Computed values

crystal	case	measured	theory	remark	highest Γ-point phonon frequency [cm⁻¹]
hexagonal MoP	-	highest zone-centre phonon = 409 cm⁻¹ (single crystal, Raman at room temperature)	vdW-DF-cx	without LO-TO splitting	411
Si-XII	+1% biaxial strain in the (0001) plane	unstrained Si (Fd-3m): highest zone-centre phonon = 520 cm⁻¹ (Raman scattering)	SevenNet-0 (machine-learned potential)	without LO-TO splitting	332